rhombohedral Mg$_2$Ni$_3$Zn (R$\bar{3}$m) was studied in r²SCAN, where its bulk modulus equals 122 GPa.
Within r²SCAN, cubic Ta$_6$IrAu (Pm$\bar{3}$) is found to have a bulk modulus of 237 GPa.
monoclinic Ag$_3$P$_{11}$ (Cm) was studied in r²SCAN, where its bulk modulus equals 59 GPa.
Within r²SCAN, tetragonal MgRu$_2$Si$_2$ (I4/mmm) is found to have a bulk modulus of 159 GPa.
Within r²SCAN, Mg3Ge9B36C (R3m) is found to have a bulk modulus of 155 GPa.
rhombohedral Sn$_2$BiTe (R$\bar{3}$m) was studied in r2SCAN+rVV10, where its bulk modulus equals 51 GPa.
orthorhombic Pd$_2$In (Pnma) was studied in r²SCAN, where its bulk modulus equals 147 GPa.
orthorhombic Hf$_2$N$_2$S (Immm) was studied in r²SCAN, where its bulk modulus equals 144 GPa.
CoMn2O4 (I41/amd) was studied in r2SCAN+U, where its bulk modulus equals 155 GPa.
rutile-type silica was studied in r²SCAN, where its bulk modulus equals 310 GPa. Experimentally, it has a bulk modulus of 313 GPa (rutile type, single crystal, single-crystal XRD compression).
Within r2SCAN+rVV10, tetragonal Ca$_3$BN$_3$ (P4/mmm) is found to have a bulk modulus of 90 GPa.
Within r²SCAN, monoclinic Ba$_2$NdAlO$_5$ (P2$_1$) is found to have a bulk modulus of 67 GPa.
Within r²SCAN, tetragonal Au$_3$Cd$_5$ (I4/mcm) is found to have a bulk modulus of 88 GPa.
CaHoFe2O6 (Pmn21) was studied in r²SCAN, where its bulk modulus equals 176 GPa.
CaB2O4 (P21/c) was studied in r2SCAN+U, where its bulk modulus equals 169 GPa.
monoclinic Tm$_2$MgTiO$_6$ (P2$_1$/c) was studied in r2SCAN+rVV10, where its bulk modulus equals 190 GPa.
Mn3Fe4(PO4)6 (P-1) was studied in r2SCAN+U, where its bulk modulus equals 119 GPa.
orthorhombic strontium pyrotantalate (Cmcm) was studied in r²SCAN, where its bulk modulus equals 141 GPa.
Within r2SCAN+rVV10, α-silver antimony sulfide (C2/c) is found to have a bulk modulus of 32 GPa.
Within r2SCAN+U, trigonal germanium dioxide (P$\bar{3}$1m) is found to have a bulk modulus of 256 GPa. In experiments on GeO2 (rutile, P42/mnm), the bulk modulus is 265 GPa (single crystal, isothermal, K' assumed 4, diamond anvil cell XRD).
Within r²SCAN, orthorhombic gallium arsenate (C222$_1$) is found to have a bulk modulus of 19 GPa.
Within r2SCAN+rVV10, K2TlGdI6 (C2) is found to have a bulk modulus of 9 GPa.
Within r²SCAN, tetragonal Zr$_4$Cu$_3$ (I4/mmm) is found to have a bulk modulus of 119 GPa.
orthorhombic SrCu$_4$Ag (Cmmm) was studied in r²SCAN, where its bulk modulus equals 87 GPa.
tetragonal Zr$_2$Pd$_2$In (P4/mbm) was studied in r²SCAN, where its bulk modulus equals 139 GPa.
TiIrSi (Pnma) was studied in r²SCAN, where its bulk modulus equals 226 GPa.
orthorhombic PrSmTe$_3$ (Pnma) was studied in r²SCAN, where its bulk modulus equals 54 GPa.
MnGeO4 (I41md) was studied in r2SCAN+U, where its bulk modulus equals 250 GPa.
Within r2SCAN+D4, 1T-HfS2 (P-3m1) is found to have a bulk modulus of 34 GPa. Measurements on HfS2 (P-3m1) find a bulk modulus of 31.9 GPa.
Mn6Ga2C (Fm-3m) was studied in r²SCAN, where its bulk modulus equals 104 GPa.
Within r2SCAN+rVV10, monoclinic Sn$_5$Se$_7$ (C2/m) is found to have a bulk modulus of 36 GPa.
Na4CrO5 (I4) was studied in r²SCAN, where its bulk modulus equals 51 GPa.